Calculated properties

Mn2CoB2 (Cmmm) by r2SCAN meta-GGA -> mass per unit volume 6.88 g/cm³, energy relative to the most stable decomposition products 38 meV/atom, cohesive energy (E$_{coh}$) 5.07 eV atom⁻¹, total density of states (TDOS) at E$_{F}$ 0.34 per eV per atom
CaCdO$_{2}$ (P4/mmm, #123) by HSE06 hybrid DFT -> calculated band gap 1.8 eV; vs experimental value: Cd0.5Ca0.5O (alloy, Fm-3m): optical gap = 2.83 eV
C$_{2}$Hf$_{3}$Si (P6$_{3}$/mmc, #194), neutral Si monovacancy ($\mathrm{V_{Si}}$) by r2SCAN meta-GGA -> net moment change per monovacancy (ΔM$_{vac}$) 0.00 Bohr magnetons
CoGeNa$_{2}$O$_{4}$ (Pc, #7) by r2SCAN+U -> minimum anti-site pair energy 0.92 eV
(110) IrO$_{4}$Pt surface (Cmmm, #65) by r2SCAN meta-GGA -> surface formation energy 1.6 J/m2
scheelite-type lutetium orthophosphate by HSE06 hybrid DFT -> calculated E$_{g}$^dir 7.88 eV, mass per unit volume 7.14 g/cm³, energy relative to the most stable decomposition products 88 meV/atom; vs experimental value: LuPO4 (I41/amd): band gap = 8.27 eV (approximate value), density = 6.53 g/cm³
Hf$_{2}$In$_{3}$Zr$_{3}$ (Immm, #71) by r2SCAN meta-GGA -> ΔH$_{f}$ -0.3 eV atom⁻¹
AlCo$_{3}$U$_{2}$ (P6$_{3}$/mmc, #194) by r2SCAN meta-GGA -> largest atom-resolved magnetic moment 1.21 Bohr magnetons, spontaneous magnetization 0.00 T, magnitude of the spin polarisation P at the Fermi energy 0.00 %, energy gain of the FM state over the most stable alternative spin configuration -9 meV per magnetic atom